Simulation summary

Compound, Space group, Case, experiment, Method, Result
In2AsTe, P4/mmm, -, -, r²SCAN+rVV10, compression modulus 62 GPa
zinc-blende ZnSe, -, (110) facet, "electron affinity = 4.12 eV ((110) face, photoemission ionisation energy minus band gap), ionisation energy = 6.82 eV ((110) face, photothreshold)", r²SCAN+rVV10, CBM depth below vacuum (semi-local functional) 4.06 eV; ionisation potential from a semi-local functional 5.93 eV
Bi2Si2O7, P21/c, (100) surface, -, r²SCAN, VBM depth below vacuum 4.21 eV
In2BaO4, P21/c, -, volume = 14.68 Å³/atom (diffraction), r²SCAN, cell volume per atom 14.8 Å³/atom
V2TaC2, R-3m, -, -, GGA-PBEsol, total magnetic moment per atom 0.00 μ_B/atom
Li2ZnGeTe4, I-4, (114) surface, -, r²SCAN+rVV10, γ_surf 0.49 J/m^2
LiZr2As3O12, R-3c, -, -, r²SCAN+rVV10, shear modulus 36 GPa; modulus of elasticity 92 GPa
TlPd2Te, Pbcm, -, -, r²SCAN+rVV10, crystal density 10.65 g/cc; energy above the convex hull of competing phases 26 meV/atom; cohesive energy 3.73 eV per atom; density of states at the Fermi energy 0.54 per eV per atom
AgPdSc2, Fm-3m, (211) facet, -, r²SCAN, γ_surf 1.37 J/m^2
hollandite TiO2, I4/m, -, "TiO2 (phase not stated): formation enthalpy = -944.7 kJ/mol, or -3.264 eV/atom (298 K)", HSE, E_form -3.15 eV per atom
Au3Cu7, C2/m, -, -, r²SCAN, total magnetic moment per atom 0.00 μ_B/atom
Ir2Mo, Cmcm, -, -, r²SCAN, cell volume per atom 14.5 Å³/atom